Computed values

We ran rVV10 on VWS₂Se₂ in P-3m1 and found that its net magnetic moment μ is 0.1 μB/atom. When SrBi2S4 in Cmcm is calculated with PBEsol (remark: doubtful: two programs disagree under PBEsol), the 589 nm extinction coefficient is 0.913. We ran HSE06 on LaPdSi2 in Cmcm (+2.25% biaxial strain in the (001) plane) and found that its calculated band gap is 0.0 eV. We ran r2SCAN on SrPbO₃ in I4/mcm and found that its volumetric mass density is 7.708 g/cm^3, its mean nearest-neighbour distance is 2.246 Å, its length of lattice vector a is 5.854 Å, its unit-cell edge length c is 8.621 Å and its mean Pb-site bond distance (CN = 6) is 2.155 Å. Measurements on SrPbO3 (perovskite, Pnma) find a density of 7.828 g/cm³ (from unit-cell volume). We ran PBEsol on Al7PN2Sb4 in R3m and found that its ΔEf is -0.1 eV/atom. When Bi2O2Se in I4/mmm is calculated with HSE06, the calculated smallest direct gap is 2.206 eV and the harmonic mean of the directional hole effective masses is 0.461 m_e. Experimentally, Bi2O2Se (I4/mmm) has a hole mass of 0.3 m_e (single crystal, transverse, ARPES). When Ba₃In₂O₆ in I4/mmm (-1.6% biaxial strain in the (001) plane) is calculated with HSE06 (remark: doubtful), the 589 nm reflectivity is 11.41 %. When TePCl in P3m1 is calculated with rev-vdW-DF2, the calculated smallest direct gap is 0.862 eV.